DFT results

According to DFT (r2SCAN), V4PbC2As in P-6m2, no. 187 has a volume of 12.9 Å³ per atom.

According to DFT-PBEsol, MnO in Cm has a volume of 12.1 Å³ per atom. In the lab, MnO (Fm-3m) shows a volume of 10.97 Å³/atom (diffraction).

At the MACE-MPA-0 (machine-learned potential) level, CdHg3STe3 in Amm2 shows an enthalpy of formation of -0.25 eV per atom.

At the DFT-PBEsol level, Ag4Cd2SiGeS8 in Pm, no. 6 ((001) plane strained biaxially by +2%, remaining dimensions unchanged) shows an electron effective mass m* of 0.14 m0.

At the DFT-PBEsol level, Ge3Si2C in P3m1, no. 156 (ε_[0001] = -3%, uniaxial) shows a volume of 17.9 Å³ per atom.

At the DFT (r2SCAN) level, Co4PtPd3 in R3m, no. 160 shows a density of states N(E) averaged over approximately EF ± 0.2 eV of 0.875 states/eV per atom, a spin polarisation near the Fermi level of -63.71 % and a largest local magnetic moment (spin contribution) of 2.084 μ_B.

According to r2SCAN+rVV10, C2H6Hg in P2_1/c, no. 14 (at 1 GPa) has a hole conductivity effective mass (directional harmonic mean) of 1.672 m0.

At the DFT-PBEsol level, ZrPdSi3 in P2/m (remark: without LO-TO splitting) shows a highest phonon wavenumber at q = 0 (without LO–TO splitting) of 478 1/cm.

According to TM, In2GeS5 in P1, no. 1 has an electron effective mass m* of 0.31 m0.

According to HISS, CoPdAu2In in P3m1, no. 156 (ε_[0001] = -1%, uniaxial) has a net spin moment of 0.00 μB/atom.

At the DFT-PBEsol level, BeHgGeSe4 in I-4, no. 82 shows an electron effective mass m* of 0.11 m0.

According to DFT (r2SCAN), RbCuCaS2 in Cmme has a lowest optical phonon frequency at Γ (imaginary shown as negative) of -35.39 1/cm.

According to PET-OMAD-S (machine-learned potential), Zr3Bi2P in Cmcm has a volume of 21.9 Å³ per atom.

At the DFT-PBEsol level, Fe2Pd2Ni5 in C2/m, no. 12 ((010) biaxial strain, ε = -1.5%) shows a volume of 11.5 Å³ per atom.

According to MACE-MPA-0 (machine-learned potential), Li2NbF6 in P312 (remark: doubtful: it relaxed to a cell whose proportions differ from the given one's by over 8%) has a volume of 12.7 Å³ per atom. When Li2NbF6 (P-31m) is measured, the volume is 10.95 Å³/atom (diffraction).

At the DFT-PBEsol level, PbSe in Pm-3m shows a ⟨vF⟩ of 5.049 10⁵ m/s.